First-principles data

optB88-vdW predicts that La4Ni3O10 [Cmce] has a volume of 12 Å³ per atom. In the lab, it shows a volume of 12.16 Å³/atom (diffraction).
HSEsol gives rock-salt ZrN a volume of 12 Å³ per atom. In the lab, ZrN (Fm-3m) shows a volume of 11.99 Å³/atom (diffraction).
AM05 gives orthorhombic CaBr₂ a volume of 33 Å³ per atom. As measured, it has a volume of 32.74 Å³/atom (diffraction).
r2SCAN+D3 gives inverse Heusler Fe2CoSi [F-43m] a volume of 11 Å³ per atom.